DFT results

## KBF4 (F-43m)
HSE06 hybrid DFT results
enthalpy of formation: -3.1 eV/atom
lab value: KBF4 (Pnma): formation enthalpy = -451.6 kcal/mol, or -3.264 eV/atom (298 K, solution calorimetry)

## Lu12Ni5Ga2 (Imm2)
r2SCAN meta-GGA results
magnetic moment per atom: 0.1 Bohr magnetons per atom

## LuScNi2P2 (P-3m1)
r2SCAN meta-GGA results
enthalpy of formation: -1.3 eV/atom

## LiNi2FeO4 (Imma)
r²SCAN+U results
calculated direct band gap: 1.84 eV

## MnO2H (C2/m)
r2SCAN meta-GGA results
largest site-resolved magnetic moment: 3.25 Bohr magnetons
spontaneous magnetization: 0.00 T
energy change from FM to the most stable non-FM ordering: -60 meV per magnetic atom

## RbSrBi (P4/nmm)
r²SCAN+rVV10 results
magnetic moment per atom: 0.0 Bohr magnetons per atom

## Y3SiTe6 (Cccm)
r2SCAN meta-GGA results
enthalpy of formation: -1.3 eV/atom

## Mg4Ni3Zn3 (P63/mmc)
r2SCAN meta-GGA results
magnetic moment per atom: 0.0 Bohr magnetons per atom

## Fr2NaSbCl6 (P63mc)
HSEsol results
calculated direct band gap: 4.23 eV
calculated fundamental gap including spin–orbit effects: 3.87 eV
theoretical density: 4.18 g/cm3
energy relative to competing phases: 8 meV/atom

## Tl3Mo3Te4 (P63/m), no spin
r2SCAN meta-GGA results
theoretical density: 7.81 g/cm3
cohesive energy (E_coh): 3.58 eV/atom
DOS at the Fermi level: 0.063 per eV per atom

## ScMnCo4 (Cmmm)
r2SCAN meta-GGA results
theoretical density: 6.84 g/cm3
energy relative to competing phases: 112 meV/atom
cohesive energy (E_coh): 4.48 eV/atom
DOS at the Fermi level: 0.70 per eV per atom

## Ni6Fe3Si3O16 (Pmm2)
r2SCAN meta-GGA results
remark: the magnetic order is undecided
largest site-resolved magnetic moment: 3.65 Bohr magnetons
spontaneous magnetization: 0.26 T
energy change from FM to the most stable non-FM ordering: -79 meV per magnetic atom

## La2Ni7 (R-3m)
r2SCAN meta-GGA results
calculated energy band gap: 0.0 eV

## Li3Ni4Ge2 (P-3m1)
r2SCAN meta-GGA results
remark: the magnetic order is undecided
magnetic moment per atom: 0.1 Bohr magnetons per atom

## Ba2Ir4B (F-43m), no spin
r2SCAN meta-GGA results
mean atomic volume: 21 Å^3/atom

## CsCuMg2Se3 (P42/mmc)
HSE06 hybrid DFT results
magnetic moment per atom: 0.0 Bohr magnetons per atom

## LiScSi (P-62m)
GGA-PBE results
bulk modulus B0: 69 GPa

## Cs3MnS4 (P-6)
r²SCAN+rVV10 results
magnetic moment per atom: 0.0 Bohr magnetons per atom

## BaSF (C2/m)
r²SCAN+rVV10 results
bulk modulus B0: 51 GPa

## NbBi2 (C2/m)
r2SCAN meta-GGA results
rigidity modulus: 56 GPa
Young's modulus E: 138 GPa

## LiCo3Fe2O8 (R-3m)
r²SCAN+U results
enthalpy of formation: -1.5 eV/atom

## ZnFe2O4 (P4122)
r²SCAN+U results
theoretical density: 5.38 g/cm3
energy relative to competing phases: 17 meV/atom
lab value: ZnFe2O4 (franklinite, spinel, Fd-3m): density = 5.3 g/cm³ (natural mineral, some Mn substitution, from specific gravity)

## Hg2TeSe (P-4m2)
r²SCAN+rVV10 results
magnetic moment per atom: 0.0 Bohr magnetons per atom

## LuOCl (P4/nmm)
optB86b-vdW results
magnetic moment per atom: 0.0 Bohr magnetons per atom

## Li6NIBr2 (C2/m)
r2SCAN meta-GGA results
magnetic moment per atom: 0.0 Bohr magnetons per atom

## NaLiSe (Pnma)
r2SCAN meta-GGA results
theoretical density: 3.09 g/cm3
energy relative to competing phases: -11 meV/atom
cohesive energy (E_coh): 3.09 eV/atom

## Mn2Fe2Ge (I4/mmm), transition: Néel
PBE linear response results
Curie-Weiss temperature from linear response: -179 K
magnon bandwidth from linear-response theory: 754 meV
spin-wave velocity (linear response): 21.2 km/s

## WMn2Fe2B5 (I41/a)
r2SCAN meta-GGA results
theoretical density: 8.59 g/cm3
energy relative to competing phases: 66 meV/atom
cohesive energy (E_coh): 5.79 eV/atom
DOS at the Fermi level: 0.46 per eV per atom

## TlCdBr3 (Cmcm)
r²SCAN+rVV10 results
mean atomic volume: 30 Å^3/atom
lab value: TlCdBr3 (Pnma): volume = 29.86 Å³/atom (diffraction)

## Cu7O8 (Fmmm)
r2SCAN meta-GGA results
theoretical density: 5.71 g/cm3
energy relative to competing phases: 45 meV/atom
cohesive energy (E_coh): 4.01 eV/atom
DOS at the Fermi level: 0.25 per eV per atom

## LuY2P3 (P-3m1)
the learned potential PET-MAD results
energy above the crystal of the most stable alternative structure found, with both relaxed and evaluated by a machine-learned potential: 3 meV/atom

## YRhAl (Pnma)
GGA-PBE results
magnetic moment per atom: 0.0 Bohr magnetons per atom